First-principles data

MgZn2S3 (I-4m2) was studied in PET-OMat-S (machine-learned potential), where its directionally averaged lattice thermal conductivity κL at room temperature equals 14.31 W/m-K, its κL perpendicular to c at room temperature equals 15.67 W/m-K and its Tr(κL)/3 at room temperature with zero isotopic mass variance equals 14.81 W/m-K.
AlBP2 (P-4m2) was studied in PET-OMat-S (machine-learned potential), where its directionally averaged lattice thermal conductivity κL at room temperature equals 88.52 W/m-K, its κL perpendicular to c at room temperature equals 94.43 W/m-K, its lattice thermal conductivity in the c direction at room temperature equals 76.70 W/m-K and its Tr(κL)/3 at room temperature with zero isotopic mass variance equals 89.75 W/m-K.
Within PET-OMat-S (machine-learned potential), ordered Ga₀.₂₅Al₀.₇₅N (No. 121) is found to have a directionally averaged lattice thermal conductivity κL at room temperature of 87.34 W/m-K, a κL perpendicular to c at room temperature of 89.04 W/m-K, a lattice thermal conductivity in the c direction at room temperature of 83.95 W/m-K and a Tr(κL)/3 at room temperature with zero isotopic mass variance of 91.40 W/m-K.
delafossite silver indium oxide (No. 166) was studied in PET-MAD-S 1.6 (machine-learned potential), where its directionally averaged lattice thermal conductivity κL at room temperature equals 14.34 W/m-K, its κL perpendicular to c at room temperature equals 13.39 W/m-K, its lattice thermal conductivity in the c direction at room temperature equals 16.22 W/m-K and its Tr(κL)/3 at room temperature with zero isotopic mass variance equals 14.39 W/m-K.
wurtzite zinc sulphide (No. 186) (initialized in the wurtzite phase) was studied in PET-MAD-S 1.6 (machine-learned potential), where its directionally averaged lattice thermal conductivity κL at room temperature equals 40.25 W/m-K, its κL perpendicular to c at room temperature equals 40.67 W/m-K, its lattice thermal conductivity in the c direction at room temperature equals 39.42 W/m-K and its Tr(κL)/3 at room temperature with zero isotopic mass variance equals 45.23 W/m-K. When ZnS (phase not stated) is measured, the thermal conductivity is 27 W/(m K) (grade ZnS(m)). When ZnS (wurtzite, P63mc) is measured, the thermal conductivity is 27 W/(m K) (in the basal plane). When ZnS (zincblende, F-43m) is measured, the thermal conductivity is 26.4 W/(m K) (273 K, natural mineral).
rock-salt zinc oxide was studied in PET-OMAD-S+D3(BJ) (machine-learned potential), where its directionally averaged lattice thermal conductivity κL at room temperature equals 9.709 W/m-K and its Tr(κL)/3 at room temperature with zero isotopic mass variance equals 9.857 W/m-K. In the lab, ZnO (P63mc) shows a thermal conductivity of 60 W/(m K) (ceramic, 298 K, 0.5% porosity).
ordered Li₂Se₀.₅S₀.₅ (No. 166) ((1+1) SL) was studied in PET-OMat-S (machine-learned potential), where its directionally averaged lattice thermal conductivity κL at room temperature equals 6.428 W/m-K, its κL perpendicular to c at room temperature equals 6.994 W/m-K, its lattice thermal conductivity in the c direction at room temperature equals 5.297 W/m-K and its Tr(κL)/3 at room temperature with zero isotopic mass variance equals 6.728 W/m-K.
Within PET-MAD-S 1.6 (machine-learned potential), ordered Cd₀.₅Zn₀.₅S (No. 115) is found to have a directionally averaged lattice thermal conductivity κL at room temperature of 13.46 W/m-K, a κL perpendicular to c at room temperature of 14.32 W/m-K, a lattice thermal conductivity in the c direction at room temperature of 11.73 W/m-K and a Tr(κL)/3 at room temperature with zero isotopic mass variance of 14.34 W/m-K.
Within PET-OMAD-S (machine-learned potential), ordered AlAs₀.₅P₀.₅ (No. 115) ((2+2) SL) is found to have a directionally averaged lattice thermal conductivity κL at room temperature of 36.55 W/m-K, a κL perpendicular to c at room temperature of 41.37 W/m-K, a lattice thermal conductivity in the c direction at room temperature of 26.93 W/m-K and a Tr(κL)/3 at room temperature with zero isotopic mass variance of 36.55 W/m-K.
Within PET-OMAD-S (machine-learned potential), TlYS₂ (No. 166) is found to have a directionally averaged lattice thermal conductivity κL at room temperature of 1.766 W/m-K, a κL perpendicular to c at room temperature of 2.097 W/m-K, a lattice thermal conductivity in the c direction at room temperature of 1.104 W/m-K and a Tr(κL)/3 at room temperature with zero isotopic mass variance of 1.772 W/m-K.
Within PET-OMAD-S+D3(BJ) (machine-learned potential), hexagonal zinc telluride (No. 186) (+2.4% strain applied along the [0001] axis) is found to have a directionally averaged lattice thermal conductivity κL at room temperature of 18.12 W/m-K, a κL perpendicular to c at room temperature of 17.66 W/m-K, a lattice thermal conductivity in the c direction at room temperature of 19.04 W/m-K and a Tr(κL)/3 at room temperature with zero isotopic mass variance of 18.88 W/m-K. In the lab, unstrained ZnTe (F-43m) shows a thermal conductivity of 18 W/(m K) (300 K), a thermal conductivity of 13.21 W/(m K) (295 K, photopyroelectric diffusivity and effusivity) and a thermal conductivity of 0.18 W/(cm K) (300 K, lattice part).
Within PET-MAD-S 1.6 (machine-learned potential), LaBi₂O₄Cl (No. 123) is found to have a directionally averaged lattice thermal conductivity κL at room temperature of 3.919 W/m-K, a κL perpendicular to c at room temperature of 5.541 W/m-K, a lattice thermal conductivity in the c direction at room temperature of 0.674 W/m-K and a Tr(κL)/3 at room temperature with zero isotopic mass variance of 3.928 W/m-K.
Within PET-OMAD-S (machine-learned potential), TiSi2C3 (I-4m2) (-1% biaxial strain in the (001) plane) is found to have a directionally averaged lattice thermal conductivity κL at room temperature of 114.8 W/m-K, a κL perpendicular to c at room temperature of 141.4 W/m-K and a Tr(κL)/3 at room temperature with zero isotopic mass variance of 127.6 W/m-K.
Within PET-OMAD-S (machine-learned potential), zinc-blende GaP (F-43m) (-2.25% biaxial strain in the (001) plane) is found to have a directionally averaged lattice thermal conductivity κL at room temperature of 104.5 W/m-K, a κL perpendicular to c at room temperature of 100.2 W/m-K, a lattice thermal conductivity in the c direction at room temperature of 113.1 W/m-K and a Tr(κL)/3 at room temperature with zero isotopic mass variance of 117.7 W/m-K. Experimentally, GaP (F-43m) has a thermal conductivity of 0.77 W/(cm K) (300 K, n-type). Experimentally, unstrained GaP (F-43m) has a thermal conductivity of 77 W/(m K) (300 K, handbook value) and a thermal conductivity of 100 W/(m K) (300 K).
half-Heusler TiPdSn (F-43m) was studied in PET-MAD-S 1.6+D3(BJ) (machine-learned potential), where its directionally averaged lattice thermal conductivity κL at room temperature equals 15.88 W/m-K and its Tr(κL)/3 at room temperature with zero isotopic mass variance equals 16.49 W/m-K.
Within PET-OMat-S (machine-learned potential), B₄P₃N (No. 215) is found to have a directionally averaged lattice thermal conductivity κL at room temperature of 113.4 W/m-K and a Tr(κL)/3 at room temperature with zero isotopic mass variance of 117.7 W/m-K.
Within PET-MAD-S 1.6 (machine-learned potential), ordered Ga₀.₅Al₀.₅N (No. 160) is found to have a directionally averaged lattice thermal conductivity κL at room temperature of 150.3 W/m-K, a κL perpendicular to c at room temperature of 166.7 W/m-K, a lattice thermal conductivity in the c direction at room temperature of 117.7 W/m-K and a Tr(κL)/3 at room temperature with zero isotopic mass variance of 162.8 W/m-K.
Mg2SiO4 (Fd-3m) was studied in PET-OMAD-S+D3(BJ) (machine-learned potential), where its directionally averaged lattice thermal conductivity κL at room temperature equals 37.23 W/m-K and its Tr(κL)/3 at room temperature with zero isotopic mass variance equals 38.34 W/m-K. Experimentally, Mg2SiO4 (forsterite, Pnma) has a thermal conductivity of 5.12 W/(m K) (average over directions).
Within PET-OMAD-S+D3(BJ) (machine-learned potential), B3 aluminum antimonide is found to have a directionally averaged lattice thermal conductivity κL at room temperature of 44.57 W/m-K and a Tr(κL)/3 at room temperature with zero isotopic mass variance of 45.46 W/m-K. In experiments on it, the thermal conductivity is 0.57 W/(cm K) (cubic, 300 K).
B1 magnesium sulfide (at 10 gigapascals) was studied in PET-MAD-S 1.6 (machine-learned potential), where its directionally averaged lattice thermal conductivity κL at room temperature equals 45.02 W/m-K and its Tr(κL)/3 at room temperature with zero isotopic mass variance equals 49.33 W/m-K.